Computed values

| formula | symmetry | functional | remark | formation enthalpy [eV/atom] | observed |
|---|---|---|---|---|---|
| monoclinic WO3 | P21/c, No. 14 | r²SCAN0 | - | -2.22 | formation enthalpy = -842.9 kJ/mol |
| orthorhombic Ba2BiInSe5 | Cmc21, No. 36 | revPBE | - | -1.19 | - |
| monoclinic Li2In2GeS6 | Cc, No. 9 | rev-vdW-DF2 | - | -0.81 | - |
| monoclinic AuSe | C2/m, No. 12 | AM05 | - | -0.06 | formation enthalpy = -3.9 kJ/mol (β, 298 K) |
| zircon-type ZrSiO4 | - | PBE0 | - | -3.30 | formation enthalpy = -2033.4 kJ/mol (zircon, 298 K) |
| γ-CuBr | F-43m, No. 216 | PBE+D3 | - | -0.14 | formation enthalpy = -104.6 kJ/mol (298 K) |
| KYbSiS4 | P21 | r²SCAN | - | -1.51 | - |
| Tl2SnS3 | C2/m | revPBE+D3 | D3 may have made this false | -0.47 | - |